monoclinic LuO(OH) [#11] / HSE06 / V/N: 10 A^3/atom
trigonal PbCd$_2$Se$_4$ [#164] / r²SCAN / V/N: 31 A^3/atom
monoclinic EuIn$_4$ [#12] / PBE / V/N: 28 A^3/atom; vs experiment: volume = 27.29 Å³/atom (diffraction)
tetragonal Mn$_2$Au$_3$ [#139] / r²SCAN / V/N: 17 A^3/atom
rhombohedral TiNiGe [#166] / r²SCAN / V/N: 15 A^3/atom
TlAgF6 [P-1] / r²SCAN / V/N: 14 A^3/atom
orthorhombic PbIBr [#62] / r²SCAN / V/N: 35 A^3/atom
Rb2K4O3 [P-3m1] / r²SCAN / V/N: 23 A^3/atom
hexagonal Mn$_2$SnSb [#187] / r²SCAN / V/N: 21 A^3/atom
orthorhombic HfMn$_2$Si$_2$ [#57] / r²SCAN / V/N: 14 A^3/atom
hexagonal ScPt$_2$Sn$_2$ [#194] / r²SCAN / V/N: 21 A^3/atom
rhombohedral Cs$_3$Au$_3$P$_2$ [#166] / r²SCAN / V/N: 33 A^3/atom
tetragonal NaLiSnTe$_2$ [#129] / HSEsol / V/N: 27 A^3/atom
tetragonal LiSiBO$_4$ [#82] / PBE / V/N: 10 A^3/atom; vs experiment: volume = 9.29 Å³/atom (diffraction)
cubic Co [#225], non-spin-polarized / r²SCAN / V/N: 10 A^3/atom; vs experiment: Co (Fm-3m): volume = 11.13 Å³/atom (diffraction)
La2RuRhGe2 [P-4m2] / r²SCAN / V/N: 22 A^3/atom
Pd3Al [Pm-3m] / r²SCAN / V/N: 15 A^3/atom
Ag2O [P3121] / PBE / V/N: 15 A^3/atom; vs experiment: Ag2O (Pn-3m): volume = 17.50 Å³/atom (diffraction)
orthorhombic MnTi$_7$Ta$_2$O$_{20}$ [#65] / r2SCAN+U / V/N: 11 A^3/atom
C28P10SCl6 [P3] / r2SCAN+rVV10 / V/N: 16 A^3/atom
monoclinic Li$_2$BaMg$_2$Te$_4$ [#10] / HSEsol / V/N: 33 A^3/atom
Ca2MnAlO5 [Ima2] / PBE / V/N: 12 A^3/atom; vs experiment: volume = 11.87 Å³/atom (diffraction)
monoclinic Sn$_3$S$_{13}$ [#8] / r2SCAN+rVV10 / V/N: 24 A^3/atom
tetragonal Hf$_2$IrB$_2$ [#127] / r²SCAN / V/N: 13 A^3/atom
monoclinic SrCu$_2$Sn$_2$ [#12] / r²SCAN / V/N: 22 A^3/atom
PbCdTe2 [P212121] / r2SCAN+rVV10 / V/N: 33 A^3/atom
tetragonal LiRu$_3$Si$_2$ [#139] / r²SCAN / V/N: 12 A^3/atom
Rh2RuO6 [P42/mnm] / PBEsol / V/N: 10 A^3/atom
perovskite BiInO$_3$ [#33] / HSE06+D3 / V/N: 14 A^3/atom; vs experiment: volume = 13.99 Å³/atom (diffraction)
NaAlSe2 [I-42d] / r²SCAN / V/N: 26 A^3/atom; vs experiment: NaAlSe2 (C2/c): volume = 24.88 Å³/atom (diffraction)
double perovskite La$_2$CoFeO$_6$ [#14] / r²SCAN / V/N: 12 A^3/atom
monoclinic Li$_2$AgF$_6$ [#14] / r²SCAN / V/N: 11 A^3/atom